Calculated properties

When SnSi3GeO9 (space group C2, no. 5) is calculated with HSE06, the mean atomic volume is 11.7 Å^3/atom.

When Pt7Ga (space group Fm-3m, no. 225) is calculated with r2SCAN+SOC, the ΔE_f is -0.21 eV per atom.

We ran PET-OMat-S (machine-learned potential) on MgZrNi4 (space group F-43m, no. 216) and found that its isotropic shear modulus μ (Hill approximation) is 76.13 GPa, its isotropic Young's modulus in the Voigt–Reuss–Hill (VRH) scheme is 195.4 GPa, its C11 is 228.2 GPa, its C12 is 111.6 GPa, its C44 is 91.00 GPa and its ν_VRH is 0.283.

When KNa2TlBr4 (space group P2/m) is calculated with HSE03, the mean atomic volume is 32.1 Å^3/atom.

When Cs4ZnAsP (space group R3m) is calculated with HSE06, the crystal density is 3.692 g/cc, the average nearest-neighbour interatomic distance is 3.054 Å, the cell length a is 6.255 Å, the unit-cell parameter c is 28.00 Å, the average As nearest-neighbor distance is 2.314 Å and the average P nearest-neighbor distance is 2.215 Å.

When NaAgHgGeSSe3 (space group P1, no. 1) (biaxial ε_∥ = +2%, (010) plane) is calculated with PET-OMat-S (machine-learned potential), the lowest q = 0 optical phonon frequency ν_opt (minus sign if imaginary) is 21.75 cm⁻¹.

We ran HISS on Sn3Ge4C (space group P3m1, no. 156) (at 3 gigapascals) and found that its density of electronic states g(E) within roughly 0.2 eV on either side of the Fermi level is 0.070 states/eV per atom.

When LN-type zinc metatitanate (uniaxially strained by -1.5% along [0001]) is calculated with PBEsol, the lowest q = 0 optical phonon frequency ν_opt (minus sign if imaginary) is 122.5 cm⁻¹, the orientationally averaged electronic relative permittivity ε_r,∞ is 6.227, the orientationally averaged refractive index in the long-wavelength limit is 2.495 and the double refraction (n_e − n_o) is -0.160.

We ran PBEsol+DMFT on Co2MnAl (space group P4/mmm, no. 123) and found that its calculated energy band gap is 0.00 eV.

We ran PET-OMAD-S (machine-learned potential) on Pd3Zn (space group Pm-3m, no. 221) (biaxial ε_∥ = -1.5%, (001) plane) (remark: without LO-TO splitting) and found that its top zone-centre optical mode is 233 cm⁻¹.

When V6SnSb (space group Pm-3, no. 200) is calculated with HSE06 (remark: without LO-TO splitting), the top zone-centre optical mode is 279 cm⁻¹.

When CuIn4AlSe8 (space group P-42m, no. 111) is calculated with r²SCAN, the lowest q = 0 optical phonon frequency ν_opt (minus sign if imaginary) is 43.01 cm⁻¹.

We ran HSE06 on ordered Mg0.2Zn0.8S (space group I-4, no. 82) and found that its calculated E_g^dir is 3.597 eV.

When AgIn2NiBiSb (space group C2) is calculated with LDA, the density of electronic states g(E) within roughly 0.2 eV on either side of the Fermi level is 0.490 states/eV per atom.

We ran LAK on Ta2Co (space group I4/mcm, no. 140) and found that its mean atomic volume is 16.0 Å^3/atom. When it is measured, the volume is 15.49 Å³/atom (diffraction).

We ran PBEsol+DMFT on 1T-niobium(IV) telluride (at 2 gigapascals) and found that its max. long-lived d moment (PM state) is 0.164 Bohr magnetons, its maximum equal-time d-shell moment is 1.769 Bohr magnetons and its ratio of the quasiparticle effective mass to the band mass is 1.125.